First-principles data

We ran DD-PBE0 on C3H7SbO2 (space group P-1, triclinic) and found that its calculated bandgap energy is 6.23 eV. When HfO4Zr (space group Cmmm, orthorhombic) is calculated with MS2, the calculated min. direct gap is 3.939 eV. We ran PBEsol+DMFT on LiNbPt2 (space group P4/mmm, tetragonal) and found that its max. long-lived d moment (PM state) is 0.146 μ_B, its largest instantaneous d-electron local moment is 1.720 μ_B and its m*/m_band is 1.066. When F6NO2V (space group Cmmm, orthorhombic) (2 GPa) is calculated with DD-r2SCANH, the calculated min. direct gap is 7.496 eV. When Co3Ni4Pd (space group C2/m, monoclinic) ((100) plane strained biaxially by +2%) is calculated with SevenNet-0 (machine-learned potential), the volume per atom is 11.6 A^3/atom. We ran r2SCAN+D3(BJ) on Nb3S4Se2 (space group P3m1) and found that its crystallographic density D_x is 5.005 g/cc, its average nearest-neighbor distance ⟨d_NN⟩ is 2.513 Å, its cell parameter a is 3.371 Å and its mean bond length between the Nb site and its 6 nearest neighbours is 2.513 Å. When CaCoAgSi2 (space group I-4m2) (on the lattice of CaCoCuSi2) is calculated with SevenNet-0 (machine-learned potential), the bulk modulus B is 174 GPa. We ran r²SCAN on Cu2DyGa2 (space group I4/mmm, tetragonal) (fixed DyCu2Si2 cell) and found that its magnetization M is 1.02 μ_B/atom. We ran optPBE-vdW on Ir4MnV3 (space group Cmmm, orthorhombic) (remark: doubtful) and found that its magnetization M is 0.07 μ_B/atom. When Hf2SSe5V (space group Cm, monoclinic) is calculated with MACE-MPA-0 (machine-learned potential) (remark: doubtful: it includes the strain energy of another functional's geometry), the ΔE_f is -1.13 eV/atom. We ran PBEsol+SOC on Cr5Ir (space group P4/mmm) (at 2 GPa) and found that its largest magnitude of the atomic orbital moment μ_L is 0.011 μ_B. We ran PBEsol on wurtzite MgTe (space group P6_3mc, hexagonal) and found that its directionally averaged hole effective mass (harmonic mean) is 0.443 mₑ. We ran HSE06 on Bi2SSr4 (space group I4/mmm, tetragonal) and found that its volume per atom is 37.9 A^3/atom. We ran r²SCAN on CrF6Na (space group Fm-3m, cubic) and found that its spin polarization ratio near the Fermi energy is 100 % and its maximum local spin moment is 1.137 μ_B. When R-Nb2O5 ((100) plane strained biaxially by +0.75%) is calculated with r2SCAN+rVV10, the directionally averaged hole effective mass (harmonic mean) is 1.921 mₑ, the ΔE vs. the undeformed cell is 1.186 meV per atom and the average in-plane stress (σ_xx + σ_yy)/2 (tensile > 0) is 1.757 GPa. We ran PBEsol on HgMg3S4 (space group R3m) and found that its directionally averaged hole effective mass (harmonic mean) is 0.421 mₑ, its G_VRH is 17.16 GPa, its aggregate Young's modulus Y (VRH) is 46.90 GPa, its c11 is 88.16 GPa and its c12 is 47.74 GPa. When AsCrRh (space group P-62m, hexagonal) (ferromagnetic alignment) is calculated with LDA, the electronic DOS in a window of about ±0.2 eV centered on the Fermi energy is 1.265 states/eV per atom, the spin polarization ratio near the Fermi energy is 28.98 % and the maximum local spin moment is 2.269 μ_B. As measured, AsCrRh (P-62m) has an ordered moment of 2.21 μB (for Cr, 3.5 K, neutron powder diffraction). When B2 AuTi (7.5 GPa) is calculated with LDA, the electronic DOS in a window of about ±0.2 eV centered on the Fermi energy is 1.603 states/eV per atom, the average Fermi velocity is 2.912 10⁵ m/s and the maximum local spin moment is 0.000 μ_B. As measured, AuTi (Pmma) has an ordered moment of 0.15 μB (for Ti, at 2 K, by neutron diffraction, on a polycrystal). We ran LDA on RuSe4 (space group C2/m, monoclinic) and found that its volume per atom is 20.5 A^3/atom. When Bi (space group Pnma, orthorhombic) is calculated with r²SCAN (remark: doubtful), the power reflection coefficient at 589 nm is 98.02 %, the 589 nm refractive index is 0.146, the extinction coefficient k at 589 nm is 5.309, the 193 nm refractive index is 2.113 and the extinction coefficient k at 193 nm is 1.859. Experimentally, Bi (R-3m) has a refractive index of 1.9 (at 589.3 nm, polarization of reflected light). When Au8Zn2Ga (space group C2/m) is calculated with LDA (remark: doubtful: it includes the strain energy of another functional's geometry), the ΔE_f is -0.13 eV/atom. We ran r2SCAN-L on FeMn3Pt4 (space group I4/mmm, tetragonal) (remark: not the ground state; doubtful: it includes the strain energy of another functional's geometry) and found that its ΔE_f is -0.35 eV/atom. We ran r²SCAN on Ca3HfO7Sn (space group I4mm, tetragonal) and found that its volume per atom is 13.6 A^3/atom. When β-SeSn is calculated with rev-vdW-DF2, the ΔE_f is -0.47 eV/atom. In the lab, SeSn (Cmcm) shows a formation enthalpy of -94.5 kJ/mol (β, 298 K).